Crystal; Symmetry; System; Theory; Remark; Result; measured
Mg4Rh2AuCu; R-3m; -; HSE06; -; DOS near EF (about ±0.4 eV) 0.315 states/eV per atom; -
CuHg2GaSe4; I-42m; Cd at the Hg position, 1 out of 8; GGA-PBEsol; -; ΔE_sub -0.69 eV; -
Ca2SnO4; Pbam; -; r²SCAN; -; volume per atom 13.1 A^3/atom; volume = 13.02 Å³/atom (diffraction)
InSnI3; Cmcm; Se substituting for I (site 2 of 2), 1 in 18; r²SCAN; doubtful: it includes the strain energy of another functional's geometry; ΔE_sub 0.83 eV; -
Bi3Sb5P6Se2; Cm; -; LDA; doubtful: it includes the strain energy of another functional's geometry; alloy formation enthalpy from the Pm parent compounds Bi4P3Se and Sb4P3Se 0.223 meV atom⁻¹; -
V4CrMn; P4/mmm; (110) surface plane, t_film = 4.1 Å; HSE12s; -; DOS near EF (about ±0.2 eV) 1.128 states/eV per atom; -
Ba5Sr2; -; (11-20)-cut slab, ≈10-Å-thick layer, film plane {110} in the underlying cubic frame, outermost Ba exchanged for La; HSE06; doubtful: this k-mesh is coarse for a metal; work function φ 2.75 eV; -
NbMoS2Se2; P-6m2; neutral Se vacancy, 24-atom cell, from the pure elements; r²SCAN+rVV10; doubtful: it includes the strain energy of another functional's geometry; formation enthalpy 3.15 eV; -
SrPdAuAs2; P4/nmm; -; GGA-PBEsol; -; "DOS near EF (about ±0.2 eV) 0.288 states/eV per atom; GH 28.46 GPa; modulus of elasticity (Hill average) 77.57 GPa; C11 137.4 GPa; C12 62.89 GPa; C13 76.29 GPa"; -
Sc3Rh2Pt; P4/mmm; (110) surface plane, t_film = 9.1 Å; GGA-PBEsol; -; γ_surf 1.61 J/m2; -
RuIr2Co2; -; (0001)-cut slab, film thickness ~10 Å, plane indexed on the ordered lattice, Cu replacing the outermost Ir atoms; optB86b-vdW; -; "DOS near EF (about ±0.2 eV) 1.094 states/eV per atom; DOS spin polarization near EF -36.70 %; highest spin magnetic moment among all atomic sites 1.072 Bohr magnetons"; -
Ag3Hg2In3Te8; P-4; -; PET-MAD-S 1.6 (machine-learned potential); -; volume per atom 34.4 A^3/atom; -
Ti3RuPd4; P4/mmm; (110) surface, 9.0 Å film; HSE06; -; DOS near EF (about ±0.2 eV) 0.501 states/eV per atom; -
Zr5Zn; P4/mmm; -; HSE06; -; computed VBM–CBM gap 0.00 eV; -
Rb2MgFeH6; P-3m1; -; GGA-PBEsol; -; "C33 114.0 GPa; C44 6.43 GPa; Poisson's ratio (Hill) 0.242; longitudinal wave speed cL in a polycrystal 3.693 km/s; transverse sound velocity vt of the polycrystalline aggregate 2.154 km/s; Debye temperature from elastic constants 290.3 K"; -
Sr2MnBiO6; C2/m; -; r²SCAN; -; ΔEf -2.27 eV per atom; -
Rb2N3I; P4/mbm; As at the N position (5-fold site), 1 out of 12; HSE06; -; "a-axis length 6.491 angstrom; cell length c 8.354 angstrom; mean nearest-neighbor distance dNN of the dopant site 1.749 angstrom; ΔV/V (per-atom volumes) 7.056 %"; -
Pb5SnS4Se2; P-3m1; (10-10) surface plane, t_film = 3.6 Å; MS2; -; E_vac − E_CBM 3.77 eV; -
VAl4O7; Cmcm; Nb at the vanadium position, 1 out of 4; r²SCAN+D3(BJ); -; "computed largest energy gap near the Fermi level 0.394 eV; computed energy gap between occupied and unoccupied states 0.394 eV"; -
HfTi2ZrO8; I-4; -; MACE-MPA-0 (machine-learned potential); -; ΔEf -3.39 eV per atom; -
La2PdAl2; C2/m; Ga at the Al position (4-fold site), 1 out of 12; r²SCAN; -; "a-axis length 10.83 angstrom; unit-cell edge length b 4.745 angstrom; mean dopant-site bond length (CN = 4) 2.679 angstrom; ΔV/V (per-atom volumes) 0.309 %"; -
SrPd2GaSi; P4/nmm; Sb at the Si position, 1 out of 8; MS-PBEl; -; DOS near EF (about ±0.4 eV) 0.527 states/eV per atom; -
SrNi4In2; I4/mcm; -; HSE06; -; computed VBM–CBM gap 0.00 eV; -
Ag4CuZn5; P4/mmm; -; PET-MAD-S 1.6 (machine-learned potential); -; "C44 66.26 GPa; Poisson's ratio (Hill) 0.372"; -
CaScSe2; R-3m; (11-20) surface plane, t_film = 7.9 Å; HSE06; doubtful: it includes the strain energy of another functional's geometry; γ_surf 0.86 J/m2; -
LaPt3Al2; P6/mmm; Sn at the Al position, 1 out of 12; PET-OMAD-S (machine-learned potential); -; ΔE_sub 1.15 eV; -
CaYPt2; P4/mmm; (110) surface, 12.2 Å film; WC; doubtful; DOS near EF (about ±0.2 eV) 0.548 states/eV per atom; -
Y3AgIn5; P31m; -; HSEsol; -; DOS near EF (about ±0.4 eV) 0.378 states/eV per atom; -
Ru7Co; P-6m2; -; r²SCAN; -; "DOS near EF (about ±0.2 eV) 0.834 states/eV per atom; DOS spin polarization near EF -5.22 %; GH 182.7 GPa; modulus of elasticity (Hill average) 458.7 GPa; C11 569.1 GPa; C12 196.2 GPa"; -
NiAl2O4; I41/amd; -; LDA; -; "DOS near EF (about ±0.4 eV) 0.456 states/eV per atom; DOS spin polarization near EF -99.69 %; highest spin magnetic moment among all atomic sites 1.585 Bohr magnetons"; -
Ti3Ir2Pt; -; (101)-cut slab, ~11 Å slab cut parallel to {301} of the tetragonal parent structure, with Ni occupying the outermost Ir sites; vdW-DF2; -; computed VBM–CBM gap 0.00 eV; -
CaMgGe; Pnma; (001) surface plane, t_film = 12.4 Å; LDA; doubtful: it includes the strain energy of another functional's geometry; γ_surf 0.95 J/m2; -